First-principles data

- AuAg<sub>9</sub>In<sub>2</sub> (P4/mmm), (100) biaxial strain, ε = -2.4%: PBEsol volume 17 Å³/atom
- Cd4HgZnS6 (Cm), at 4 GPa: LDA theoretical smallest direct gap 0.679 eV
- Mn<sub>2</sub>PI (P3m1): PET-OMat-S (machine-learned potential) (remark: not the ground state; doubtful: it relaxed to a cell whose proportions differ from the given one's by over 8%; without LO-TO splitting) highest zone-center phonon frequency 319 cm-1
- LiSbSe<sub>2</sub> (R-3m): PET-MAD-S 1.6 (machine-learned potential) lowest optical phonon at the zone centre (negative if imaginary) -26.61 cm⁻¹
- Hf<sub>2</sub>Ti<sub>2</sub>VSi<sub>3</sub> (Pm), (010) biaxial strain, ε = +1.5%: PET-OMat-S (machine-learned potential) volume 17 Å³/atom
- Ti<sub>2</sub>AlAs<sub>3</sub> (P-6m2): PBE theoretical band gap 0.0 eV
- CdI2-type platinum(IV) selenide: PBE+D3(BJ) lattice constant a 3.772 Å, lattice constant c 4.820 Å, density 9.871 g/cm³, mean distance to the nearest neighbour 2.526 Å; vs expt.: a = 3.724, c = 5.062 Å (trigonal, C6), density = 9.53 g/cm³
- Li2TaNbO6 (P4/m), at 5 GPa: PBEsol theoretical smallest direct gap 2.307 eV
- InGa<sub>2</sub>N<sub>3</sub> (Cm), (100) biaxial strain, ε = -2%: SevenNet-0 (machine-learned potential) volume 13 Å³/atom
- SnZrO<sub>3</sub> (R3m), +1% (0001) biaxial strain, out-of-plane dimension fixed: r²SCAN theoretical band gap 3.2 eV
- Na<sub>2</sub>NbNO<sub>6</sub> (R32), at 10 GPa: SevenNet-l3i5 (machine-learned potential) volume 12 Å³/atom
- Co<sub>2</sub>AgPd (P2/m), ferromagnetically ordered: PBEsol volume 13 Å³/atom
- SiGe (Cm), applied [010]–[001] shear of +1.5%: GFN1-xTB (tight binding) energy relative to the unstrained cell 0.577 meV/atom, shear stress 0.533 GPa
- WTiRu2O8 (P2/m): PBE (remark: doubtful: it includes the strain energy of another functional's geometry) formation energy -1.8 eV/atom
- cubic columbium carbide, +2.4% (001) biaxial strain, out-of-plane dimension fixed: MEAM (force field) lowest optical phonon at the zone centre (negative if imaginary) 503.8 cm⁻¹
- BaSrZr2O6 (Amm2), +2.4% uniaxial strain along [001], other dimensions held: rigid-ion Morse (force field) (remark: doubtful) energy relative to the unstrained cell 7.726 meV/atom, uniaxial stress, positive in tension 6.897 GPa
- BVO<sub>4</sub> (I-4): PBEsol mean electron effective mass 2.64 m_e
- In<sub>2</sub>GaAlS<sub>6</sub> (P-6m2): PBE (remark: without LO-TO splitting) highest zone-center phonon frequency 419 cm-1
- MnZnO<sub>2</sub> (Pm), same cell size and shape as CoZnO<sub>2</sub>: PBEsol net magnetic moment 0.0 μB/atom
- cubic Heusler Mn3Ge (Fm-3m): LDA (remark: doubtful) net magnetic moment 0.3 μB/atom; vs expt.: Mn3Ge (D0_22, I4/mmm): saturation moment per atom = 0.23 μB (298 K, composition Mn3.4Ge)
- Ge<sub>2</sub>SSe (Pmn2<sub>1</sub>), (010) biaxial strain, ε = +1.6%: PBE theoretical smallest direct gap 1.148 eV; vs expt.: unstrained Ge2SSe (alloy, Pnma): smallest direct gap = 1.38 eV (polarised absorption and photoreflectance)
- orthorhombic silicon(IV) selenide, (100) biaxial strain, ε = -0.5%: HSE06@PBE theoretical smallest direct gap 2.830 eV
- YAlN2 (P-4m2): HSE06@PBE theoretical band gap 2.0 eV
- Ag3Cu3Al2 (R-3m): r²SCAN volume 14 Å³/atom
- MgAl<sub>3</sub> (Cmmm): PET-OMat-S (machine-learned potential) (remark: without LO-TO splitting) highest zone-center phonon frequency 315 cm-1
- YHg (Pm-3m): r²SCAN volume 25 Å³/atom; vs expt.: volume = 24.96 Å³/atom (diffraction)
- tetrachlorostannane (P2/c): PBE+D3(BJ) mean electron effective mass 0.75 m_e
- PdNiAg<sub>2</sub> (Pmmm), ferromagnetically ordered: PBEsol largest spin moment on one atom 0.422 μB
- Al3PAs2 (P3m1), -0.5% biaxial strain in the (0001) plane: PBEsol volume 22 Å³/atom
- YSe (Fm-3m), on the lattice of YTe: LDA (remark: without LO-TO splitting) highest zone-center phonon frequency 140 cm-1
- Ge<sub>2</sub>Y<sub>2</sub>Te<sub>5</sub> (P-3m1): LDA (remark: doubtful: it includes the strain energy of another functional's geometry) formation energy -0.8 eV/atom
- dicesium oxide, atomically thin sheet: LDA mean in-plane Young's modulus of the sheet 20.37 N/m